First-principles data

Q: What does DFT-r2SCAN give for GeB5O7F3 in Cmc21?
A: The E_f is -2.5 eV/atom.

Q: What does DFT-PBEsol give for Ca3Bi2 in P-3m1?
A: The E_f is -0.9 eV/atom.
In the lab, Ca3Bi2 (P-3m1) shows a formation enthalpy of -448 kJ/mol (La2O3 type (D5_2), 298 K).

Task: estimate the r²SCAN+D4 result for BiTeCl in P63mc.
Answer: E_f -0.7 eV/atom
As measured, BiTeCl (P63mc) has a formation enthalpy of -165 kJ/mol (give or take 0.023, at 298 K, from vapour pressures).

Q: What does DFT-r2SCAN give for Li2TiN2 in P-3m1?
A: The E_f is -1.2 eV/atom.

Q: What does DFT-r2SCAN give for KBe2P2 in I4/mmm?
A: The E_f is -0.5 eV/atom.

Task: estimate the DFT-r2SCAN result for BaMg(CO3)2 in R-3c.
Answer: E_f -2.3 eV/atom
In the lab, BaMg(CO3)2 (R-3c) shows a formation enthalpy of -2.437 eV/atom (298.15 K, temperature dependence of the solubility product).

Q: What does r²SCAN+rVV10 give for low-temperature GeS2 in Fdd2?
A: The E_f is -0.4 eV/atom.
Experiment gives GeS2 (phase not stated) a formation enthalpy of -125.4 kJ/mol (298 K).

Task: estimate the DFT-r2SCAN result for Zn(ClO2)2 in P-1.
Answer: E_f -0.3 eV/atom

Task: estimate the DFT-r2SCAN result for TlRhS2 in R-3m.
Answer: E_f -0.5 eV/atom

Task: estimate the r²SCAN+U result for Ni3FeO4 in Fmmm.
Answer: E_f -1.3 eV/atom

Q: What does r²SCAN+rVV10 give for chalcopyrite AgGaS2 in I-42d?
A: The E_f is -0.6 eV/atom.
In experiments on it, the formation enthalpy is -302.8 kJ/mol (298 K, EMF).

Q: What does optB86b-vdW give for InTeCl in Pmmn?
A: The E_f is -0.6 eV/atom.

Q: What does r²SCAN+rVV10 give for GaSbO4 in I41md?
A: The E_f is -1.9 eV/atom.

Task: estimate the r²SCAN+rVV10 result for BaI3Br in Cm.
Answer: E_f -1.3 eV/atom

Q: What does DFT-r2SCAN give for MgTi2C in P63/mmc?
A: The E_f is -0.5 eV/atom.

Task: estimate the DFT-r2SCAN result for Cs2CaSnS4 in I-42m.
Answer: E_f -1.4 eV/atom

Q: What does DFT-r2SCAN give for Th2RuZn in Amm2?
A: The E_f is -0.4 eV/atom.

Q: What does DFT-r2SCAN give for Na3AsS4 in Pmn21?
A: The E_f is -0.9 eV/atom.

Q: What does DFT-r2SCAN give for Ni2TiIn in Fm-3m?
A: The E_f is -0.4 eV/atom.
Experiment gives it a formation enthalpy of -114 kJ/mol (298 K, direct reaction calorimetry).

Q: What does vdW-DF-cx give for CsCl-type LiAu in Pm-3m?
A: The E_f is -0.5 eV/atom.

Q: What does r²SCAN+rVV10 give for Tl4Br3Cl in P4/mmm?
A: The E_f is -1.0 eV/atom.

Task: estimate the r²SCAN+rVV10 result for BaMgSbF in P4/nmm.
Answer: E_f -2.2 eV/atom

Q: What does DFT-r2SCAN give for LiAl2 in Fd-3m?
A: The E_f is 0.0 eV/atom.

Task: estimate the DFT-HSE06 result for LiAlSe2 in I-42d.
Answer: E_f -1.2 eV/atom